crystal; space group; case; functional; remark; result; measured
CoFCl; P21/m; -; r²SCAN+rVV10; -; volume 17.0 Å³ per atom; -
BaSrPb2O6; Imm2; -; mBEEF; -; mean electron effective mass 0.49 electron masses; -
Ru2Mg2O8ClF; No. 8; -; GGA-PBEsol; doubtful: the cell and its end members may not have kept one structure; energy of mixing from MgRuO4F and MgRuO4Cl in the C2/m structure 1.564 meV/atom; -
ZrWGe; P-62m; on the lattice of TiWGe; r²SCAN; -; density of states within about 0.2 eV of the Fermi level 0.822 states/eV per atom; -
SnInTi; No. 63; -; GGA-PBEsol; -; bulk modulus 92 GPa; -
TiZr4WN6; No. 99; -; PET-OMat-S (machine-learned potential); -; formation energy -1.46 eV per atom; -
ordered InP0.8Sb0.2; No. 82; -; HSE; -; "lattice constant a 9.519 Å; lattice constant c 6.030 Å; density 4.982 g/cm³; mean distance to the nearest neighbour 2.582 Å; mean distance from In to its 4 nearest neighbours 2.612 Å"; -
ordered Ta0.25Nb0.75Pt; No. 42; -; GGA-PBEsol; -; bulk modulus 258 GPa; -
Ga2AuZr; No. 123; -; r²SCAN; -; "density of states within about 0.2 eV of the Fermi level 0.338 states/eV per atom; mean Fermi velocity 6.838 10⁵ m/s"; -
Pd2Ni3Co; No. 10; -; EAM (force field); without LO-TO splitting; highest zone-center phonon frequency 277 cm⁻¹; -
2H-WSe2; P63/mmc; +1.5% biaxial strain in the (0001) plane; PET-OMat-S+D3(BJ) (machine-learned potential); -; volume 20.4 Å³ per atom; unstrained WSe2 (P63/mmc): volume 20.26 Å³/atom (diffraction)
HgNiYGe2; No. 119; +2.25% biaxial strain in the (001) plane; HSE; -; "density of states within about 0.2 eV of the Fermi level 0.197 states/eV per atom; energy relative to the unstrained cell 8.910 meV/atom; mean in-plane stress, positive in tension 3.106 GPa"; -
Cu2LaSrP2; No. 164; -; PET-OMAD-S (machine-learned potential); -; volume 19.7 Å³ per atom; -
Ba3Sr2SnS6; C2; -; GGA-PBEsol; doubtful; mean electron effective mass 0.45 electron masses; -
Zn2MgO3; No. 156; +2% biaxial strain in the (0001) plane; r²SCAN; -; "mean lattice thermal conductivity at 300 K 32.50 W/(m K); lattice thermal conductivity across the c axis at 300 K 35.81 W/(m K); lattice thermal conductivity along the c axis at 300 K 25.88 W/(m K); mean lattice thermal conductivity at 300 K with a single isotope of each element 34.71 W/(m K)"; -
Cu3Rh2Mo3; No. 38; -; PET-MAD-S 1.6 (machine-learned potential); "doubtful: it relaxed to a cell whose proportions differ from the given one's by over 8%; without LO-TO splitting"; highest zone-center phonon frequency 234 cm⁻¹; -